First-principles data

We ran GGA-PBE on Ga₃PAs₂ (P3m1) and found that its transverse wave speed cT in a polycrystalline solid is 3.044 km/s and its Debye temperature from elastic constants is 354.2 K. We ran PET-OMat-S (machine-learned potential) on Fe₃CoB₄ (Pc) and found that its transverse wave speed cT in a polycrystalline solid is 4.337 km/s and its Debye temperature from elastic constants is 720.9 K. When ordered GaP₀.₅As₀.₅ (P-4m2) is calculated with GGA-PBEsol, the transverse wave speed cT in a polycrystalline solid is 3.172 km/s and the Debye temperature from elastic constants is 377.7 K. When HfGeSi₄N₈ (Pm) is calculated with GGA-PBE, the transverse wave speed cT in a polycrystalline solid is 3.603 km/s and the Debye temperature from elastic constants is 527.5 K. When InGaAl2O6 (Cm) is calculated with GGA-PBEsol, the transverse wave speed cT in a polycrystalline solid is 2.921 km/s and the Debye temperature from elastic constants is 443.6 K. When ordered Cd₀.₅Zn₀.₅Se (P3m1) is calculated with r²SCAN, the transverse wave speed cT in a polycrystalline solid is 1.933 km/s and the Debye temperature from elastic constants is 219.3 K. When ordered Cd₀.₆Hg₀.₂Zn₀.₂Se (Cc) is calculated with PET-OMAD-S (machine-learned potential), the transverse wave speed cT in a polycrystalline solid is 1.666 km/s and the Debye temperature from elastic constants is 186.1 K. We ran PET-OMat-S (machine-learned potential) on AlN (F-43m) and found that its transverse wave speed cT in a polycrystalline solid is 6.265 km/s and its Debye temperature from elastic constants is 938.6 K. Measurements on AlN (P63mc) find a transverse speed of sound of 6.396 km/s (single crystal, average of measured single-crystal elastic constants). Measurements on AlN (wurtzite, P63mc) find a Debye temperature of 1150 K.